Simulation summary

Within DFT-PBEsol, titanium vanadium molybdenum sulfide (TiV2MoS6) (R3) is found to have a volume of 15.8 Å^3/atom.
Within HSE06+D3, iodine trichloride (ICl3) (P-1) (under an applied pressure of 4 GPa) is found to have a calculated minimum direct band gap of 2.635 eV.
Ca4Sr2TeSe5 (C2) was studied in DFT-PBEsol, where its directional harmonic mean hole mass ⟨1/mh*⟩⁻¹ equals 0.380 m_0, its GH equals 30.44 GPa, its VRH Young's modulus equals 75.15 GPa, its maximum phonon frequency at Γ (simulation cell) equals 226.9 1/cm, its SrCa2Te3–SrCa2Se3 mixing energy (Immm endmembers as reference) equals 12.11 meV atom⁻¹ and its polycrystalline Poisson's ratio ν (Hill average) equals 0.235.
CdBaOPo (P6_3mc) was studied in DFT-r2SCAN (remark: doubtful: two programs disagree under PBEsol), where its average high-frequency dielectric constant equals 6.439 and its static refractive index n(0) averaged over directions equals 2.538.
the Sr-Cu-Zn-Ga compound SrCuZn2Ga (Imm2) was studied in OFR2, where its volume equals 18.9 Å^3/atom.
SrGeSb2O8 (C2/m) was studied in DFT-HSE06, where its me* equals 0.40 m_0.
cadmium mercury telluride (CdHg3Te4) (P-4m2) (same cell size and shape as MgHg3Te4) was studied in DFT-PBEsol (remark: without LO-TO splitting), where its highest phonon wavenumber at q = 0 (without LO–TO splitting) equals 148 1/cm.
Within DFT-PBEsol, niobium aluminum arsenide (Nb3Al5As) (C2) is found to have an electronic density of states near the Fermi level (within about 0.2 eV) of 0.369 states/eV per atom, a GH of 71.93 GPa, a VRH Young's modulus of 184.1 GPa, a polycrystalline Poisson's ratio ν (Hill average) of 0.279, an isotropic aggregate VP of 6.500 km/s and a transverse sound velocity vt of the polycrystalline aggregate of 3.596 km/s.
Within DFT-r2SCAN, yttrium germanide (YGe3) (Cmcm) is found to have a unit-cell edge length a of 4.022 angstrom, a cell length b of 21.11 angstrom, a c-axis lattice parameter of 3.896 angstrom, a calculated density of 6.160 g/cc, a mean nearest-neighbour (NN) spacing of 2.606 angstrom and a shortest Y–neighbor distance in the first coordination shell of 2.966 angstrom.
Within rVV10, zirconium titanium telluride (ZrTiTe6) (Pm) is found to have a compression modulus of 35 GPa.
ScZrZn2 (P4/mmm) was studied in SevenNet-0 (machine-learned potential), where its compression modulus equals 81 GPa.
Within r2SCAN+SOC, L10 iron platinum (P4/mmm) is found to have a magnetic moment of 1.76 μB per atom. As measured, it has a net moment of 1.7 μB/atom.
strontium calcium bromide (SrCaBr2) (R-3m) (uniaxial [1-100] strain of -3%) was studied in DFT-r2SCAN, where its lowest zone-centre optic mode frequency (negative when imaginary) equals 38.88 1/cm.
Within DFT-PBEsol, ScSbO4 (P2/c) (remark: without LO-TO splitting) is found to have a highest phonon wavenumber at q = 0 (without LO–TO splitting) of 736 1/cm.
Within DFT (LDA), BaLaPd2Sb2 (P-3m1) is found to have an electronic density of states near the Fermi level (within about 0.2 eV) of 0.444 states/eV per atom.
Within DFT-HSE06, Na3LuF6 (R3) is found to have a calculated density of 4.076 g/cc, a mean nearest-neighbour (NN) spacing of 2.183 angstrom, a unit-cell edge length a of 5.754 angstrom, a c-axis lattice parameter of 15.26 angstrom and an average of the 4 shortest interatomic distances from the F site of 2.295 angstrom.